Simulation summary

vacancy-ordered double perovskite Rb₂TiBr₆(331) (terminated by 2 Br (out of RbBr₃), with RbBr (out of RbBr₃) and Ti beneath, from the bulk band edges) was studied in DFT-HSE06, where its ionization energy equals 7.08 eV.

Within DFT-r2SCAN, W on In's site next to a vacancy of In in bixbyite In2O3 (Ia-3) is found to have a binding energy (positive if they attract) (W_In(+3) + v_In(-3) → W_In–v_In(0)) of 3.94 eV.

Nb₇B₆C₃(021) (No. 65) (Nb-terminated, with Nb beneath) was studied in DFT-r2SCAN, where its work function equals 4.28 eV.

Mg at the Ga position in BaNdGaO₄ (No. 19) was studied in r²SCAN with HSE06 band edges, where its unpaired electrons (charge +2) equals 1, its unpaired electrons (charge +1) equals 0.00, its unpaired electrons (charge 0) equals 1 and its unpaired electrons (charge -1) equals 0.00.

Measurements on MoNiP (P-62m) find a volume of 12.24 Å³/atom (diffraction). Within DFT-r2SCAN, MoNiP (P-62m) is found to have a volume of 12.1 Å³/atom.

Ba₉Nb₁₀O₃₀(100) (No. 2) (terminated by half a layer of O, with BaNb₂O₂ beneath and, on the other side, terminated by half a layer of O, with Ba₂Nb₂O₂, 4 O, Ba₂Nb₂O₂, 4 O, Ba₂Nb₂O₂, 4 O and Ba₂Nb₂O₂ beneath) was studied in DFT-r2SCAN, where its mean surface energy equals 1.41 J/m² and its mean tensile surface stress averaged over directions equals -0.7 N/m.

Within DFT-r2SCAN, Ca₃Ga₂As₄(100) (No. 58) (terminated by half a layer of Ca, with Ga beneath) is found to have an outer atoms move out from slab middle (Ca) of -0.28 Å.

N at the C position in Y₄C₇ (No. 14) (Wyckoff site 2a, x = 0, y = 0, z = 0) was studied in r²SCAN with HSE06 band edges (remark: Its formation energy is below zero at every Fermi level, so either the crystal takes up this defect in bulk, or a competing phase that would limit it isn't listed), where its transition level above valence band (+1/0) equals 0.30 eV and its transition level below conduction band (+1/0) equals 0.00 eV.

Within r²SCAN with HSE06 band edges, Zn on Al's site in ZnAl2Se4 (I-4) (site 2b at 0 0 0.5) (remark: further charges may be stable) is found to have a transition level above valence band (0/-1) of 0.83 eV and a transition level below conduction band (0/-1) of 2.46 eV.

Within DFT-HSE06, the (100) surface of MgHg2Te3 (Cmc21) (ending in HgTe over MgTe, from the bulk band edges) is found to have an electron affinity of 4.53 eV.

GeV₂O₆(001) (No. 2) (O-terminated, with V beneath) was studied in DFT-r2SCAN, where its work function equals 5.95 eV.

In experiments on NbB2 (P6/mmm), the work function is 3.65 eV (thermionic emission). hexagonal NbB₂(101̄0) (terminated by half a layer of Nb, with B beneath) was studied in DFT-r2SCAN, where its work function equals 3.50 eV.

Hf₃Si₂(110) (No. 127) (terminated by half a layer of Si, with Hf₂Si₂ beneath) was studied in DFT-r2SCAN, where its work function equals 4.61 eV.

The (110) surface of ScF3 (Pm-3m) (ending in half a plane of F over ScF) was studied in DFT-r2SCAN, where its filled surface states above valence top equals 1.21 eV and its tensile surface stress averaged over directions equals -0.9 N/m.

A vacancy on the Se sublattice in Cu₂MgSiSe₄ (No. 31) (Wyckoff site 2a, x = 0, y = 0.35, z = 0.89) was studied in r²SCAN with HSE06 band edges (remark: further charges may be stable), where its unpaired electrons (charge +1) equals 1 and its unpaired electrons (charge 0) equals 0.00.

CrB-type SrGe(110) (Sr-terminated, with Ge beneath) was studied in DFT-r2SCAN, where its tensile surface stress averaged over directions equals 0.9 N/m.

Within r²SCAN with HSE06 band edges, a Ga-on-Ag antisite defect in Ag₂GaAlO₄ (No. 164) (assuming phase equilibrium with the bulk decomposition products) (remark: further charges may be stable) is found to have a formation energy with Fermi level at valence band top (charge +2) of 1.51 eV, a formation energy with Fermi level at valence band top (charge +1) of 2.50 eV and a formation energy with Fermi level at valence band top (charge 0) of 3.73 eV.

The (110) surface of DySe (Fm-3m) (ending in half a plane of DySe over DySe) was studied in DFT-r2SCAN, where its work function equals 2.49 eV.

A random alloy of BaSi0.75Ge0.25O3 (P212121) was studied in DFT-HSE06, where its computed band gap with spin-orbit coupling equals 6.01 eV, its computed least direct gap equals 6.21 eV and its computed gap bowing equals 0.81 eV.

A random alloy of Ga0.625Fe0.375P (F-43m) was studied in DFT-r2SCAN, where its energy of formation equals -0.25 eV/atom.

A vacancy on the Hf sublattice in Cu₂HfTe₂Se (No. 12) was studied in r²SCAN with HSE06 band edges (remark: further charges may be stable), where its transition level above valence band (0/-2) equals 0.13 eV, its transition level below conduction band (0/-2) equals 0.76 eV, its transition level above valence band (-2/-3) equals 0.29 eV and its transition level below conduction band (-2/-3) equals 0.59 eV.

Within DFT-r2SCAN, the (111) surface of Ca2Ir5B4 (Fmmm) (ending in Ir over Ca) is found to have a work function of 4.05 eV.

Within DD-RSH-CAM, a vacancy on the Cu sublattice in CuIn₃P₂Te₂ (No. 115) is found to have a transition level above valence band (0/-1) of 0.04 eV and a transition level below conduction band (0/-1) of 0.93 eV.

A vacancy on the Ti sublattice in FeOCl-type TiNI was studied in DFT-HSE06 (remark: further charges may be stable), where its transition level above valence band (+2/-3) equals 0.18 eV and its transition level below conduction band (+2/-3) equals 0.37 eV.